Simulation summary

BEEF-vdW predicts that Ga$_{3}$BNAs$_{3}$ (#38) has an average volume per atom of 18.2 A^3/atom.
SG4 predicts that WMoO$_{6}$ (#35) has an average volume per atom of 14.0 A^3/atom.
WC predicts that MgLaAgAu (R3m) has an average volume per atom of 22.8 A^3/atom.
Stillinger-Weber (force field) predicts that zinc-blende CdTe (F-43m) (+1% biaxial strain in the (111) plane) has an average volume per atom of 34.4 A^3/atom. In the lab, unstrained CdTe (F-43m) shows a volume of 34.01 Å³/atom (diffraction).
HSE06 hybrid DFT predicts that Pt$_{4}$RuFe (#65) (remark: doubtful) has an average volume per atom of 14.5 A^3/atom.
PET-OMAD-S+D3(BJ) (machine-learned potential) gives CdGaAsS (R3m) (-1% biaxial strain in the (0001) plane) an average volume per atom of 22.6 A^3/atom.
HSE06 hybrid DFT predicts that Si$_{3}$GeO$_{8}$ (#1) has an average volume per atom of 16.5 A^3/atom.
PET-OMAD-S (machine-learned potential) predicts that Pt2CuAl (I4/mmm) has an average volume per atom of 13.6 A^3/atom.
r2SCAN meta-GGA predicts that CsRhF6 (R-3) has an average volume per atom of 17.4 A^3/atom.
HSE06+D3 predicts that CaN$_{2}$Cl$_{2}$ (#12) ((001) biaxial strain, ε = +1.6%) has an average volume per atom of 27.0 A^3/atom.
DFT (PBEsol) gives AgCu$_{3}$Nb$_{6}$ (#38) (remark: doubtful: it relaxed to a cell whose proportions differ from the given one's by over 8%) an average volume per atom of 15.8 A^3/atom.
DFT-LDA predicts that CuSnAsTe (R3m) has an average volume per atom of 26.1 A^3/atom.
MACE-MPA-0+D3(BJ) (machine-learned potential) predicts that MgAl2O4 spinel (Fd-3m) has an average volume per atom of 9.5 A^3/atom. Measurements on it find a volume of 9.45 Å³/atom (diffraction).
HSE06+D3 gives S (#154) an average volume per atom of 26.9 A^3/atom. Experiment gives S (Fddd) a volume of 25.76 Å³/atom (298 K, diffraction).
DFT (PBEsol) gives Zn$_{3}$Hg$_{2}$STe$_{4}$ (#160) an average volume per atom of 28.6 A^3/atom.
r2SCAN meta-GGA predicts that BiNiHf (#216) ((110) biaxial strain, ε = +1.5%) has an average volume per atom of 20.3 A^3/atom.